crystal & space group & system & theory & remark & theoretical band gap E$_{g}$ [eV] & measured \\
\hline
InGaAlAs$_{3}$ (indium gallium aluminum arsenide) & Cc, No. 9 & - & DFT (LDA) & - & 0.4 & - \\
NaTbO$_{2}$ (sodium terbium oxide) & I4$_{1}$/amd, No. 141 & - & HISS & - & 5.9 & - \\
Sc$_{2}$CO & R$\bar{3}$m, No. 166 & - & r2SCAN+rVV10 & - & 0.7 & - \\
Li2BaGeO4 & I-42m & - & DD-r2SCANH & - & 7.3 & - \\
In3TeSeS & P3m1 & - & hybrid DFT (HSE06) & - & 0.0 & - \\
YPd$_{2}$Ge$_{2}$ (yttrium palladium germanide) & I4/mmm, No. 139 & - & hybrid DFT (HSE06) & - & 0.0 & - \\
InMnGaF6 & P312 & -1.5% biaxial strain in the (0001) plane & PBEsol0 & - & 5.1 & - \\
YNi$_{3}$Cu$_{2}$ intermetallic & P6/mmm, No. 191 & (0001) in-plane biaxial strain of +0.75% & vdW-DF3-opt2 & - & 0.0 & - \\
Cs$_{2}$CaCd$_{2}$Se$_{4}$ (cesium calcium cadmium selenide) & C2/m, No. 12 & - & B1WC & - & 2.4 & - \\
SrGe$_{2}$ (strontium germanide) & R$\bar{3}$m, No. 166 & - & optPBE-vdW & - & 0.0 & - \\
Zn3RuCdCa & R3m & - & optPBE-vdW & - & 0.0 & - \\
NiBaPF & P4/nmm, No. 129 & (001) in-plane biaxial strain of +1.6% & hybrid DFT (HSE06) & - & 0.0 & - \\
HfGaAl & Imma & - & optB86b-vdW & - & 0.0 & - \\
Sr4YSc7O16 & Pm & - & hybrid DFT (HSE06) & doubtful: the cell isn't fully relaxed & 5.2 & - \\
NbO (niobium oxide) & Pm$\bar{3}$m, No. 221 & (110) in-plane biaxial strain of +3%, no out-of-plane cell relaxation & PBEsol+DMFT & - & 0.0 & unstrained NbO (Pm-3m): band gap = 0 eV (a metal, no gap) \\
MgGeN$_{2}$ & R3m, No. 160 & (10$\bar{1}$0) in-plane biaxial strain of +3%, no out-of-plane cell relaxation & N12-SX & - & 1.3 & MgGeN2 (Pna21): band gap = 4.28 eV (film, optical transmittance) \\